Simulation summary

SiGe (Ama2), -1% axial strain in the [010] direction by Tersoff (force field) (remark: without LO-TO splitting) => highest zone-center phonon 500 cm⁻¹; vs measured: Si0.5Ge0.5 (diamond-type random alloy, Fd-3m): highest zone-centre phonon 490 cm⁻¹ (film, 300 K, Raman scattering)
Fe6CuNi (P4/mmm) by MACE-MPA-0 (machine-learned potential) (remark: without LO-TO splitting) => highest zone-center phonon 263 cm⁻¹
AuAg2In (P3m1) by PET-OMat-S (machine-learned potential) (remark: without LO-TO splitting) => highest zone-center phonon 153 cm⁻¹
PtSe2, sheet by PBE (remark: without LO-TO splitting) => highest zone-center phonon 227 cm⁻¹
Hg2SeTe (P-4m2), +1.8% [110]/[001] shear strain by PBE (remark: without LO-TO splitting) => highest zone-center phonon 136 cm⁻¹
InGaN2 (P3m1), +0.75% biaxial strain in the (0001) plane by r2SCAN (remark: without LO-TO splitting) => highest zone-center phonon 654 cm⁻¹
monoclinic InSe, [010] axis strained by +2.25%, remaining dimensions unchanged by PBE+D3 (remark: without LO-TO splitting) => highest zone-center phonon 209 cm⁻¹; vs measured: unstrained InSe (gamma (layered), R3m): highest zone-centre phonon 227 cm⁻¹ (Raman)
InAlSb2 (R3m), +6.75% shear strain between [1-100] and [0001] by PBE (remark: without LO-TO splitting) => highest zone-center phonon 297 cm⁻¹